Calculated properties

crystal; symmetry; system; experiment; method; remark; result
AgAlS2; R-3m; +2% biaxial strain in the (0001) plane, other dimensions held; unstrained AgAlS2 (chalcopyrite, I-42d): band gap 3.13 eV; DD-RSH-CAM; -; computed band gap 3.07 eV
strontium peroxide; Cmcm; uniaxial [100] strain of -3%, laterally clamped; unstrained SrO2 (I4/mmm): highest zone-centre phonon 865 cm⁻¹ (powder, Raman); r²SCAN+D4; without LO-TO splitting; top zone-centre optical mode 898 cm⁻¹
PdGeS4; P2/m; at 2 GPa; -; B1WC; -; computed band gap 0.82 eV
Al3Ga5Se7Te; P3m1; -2.25% (0001) biaxial strain, out-of-plane dimension fixed; -; rVV10; without LO-TO splitting; top zone-centre optical mode 446 cm⁻¹
Ga2SeS; R3m; +1% uniaxial strain along [1-100], other dimensions held; unstrained GaSe0.5S0.5 (alloy, layered hexagonal, P63/mmc): highest zone-centre phonon 340 cm⁻¹ (Raman spectroscopy); HSE06+D3(BJ); without LO-TO splitting; top zone-centre optical mode 355 cm⁻¹
Cs2Ga2SeTe3; C2; -; -; r²SCAN; -; average electron effective mass 0.50 m_e
Ba2SeTe; R3m; -; -; HSE06; -; cell volume per atom 39.8 A^3/atom
AlPtSr2; R3m; uniaxial strain ε = +1% along [11-20]; -; HSE06; -; cell volume per atom 34.4 A^3/atom
Al2Cu2SeTe3; C2; -; -; HSE06; -; cell volume per atom 26.1 A^3/atom
Nb2VS3; R32; -; -; LDA; -; cell volume per atom 14.2 A^3/atom
CsCl-type MnPd; -; under biaxial strain of +1% in the (110) plane; -; HISS; not the ground state; net magnetic moment μ 2.44 μB/atom
Ag2AuIn; P4mm; -; -; HISS+SOC; -; computed band gap 0.00 eV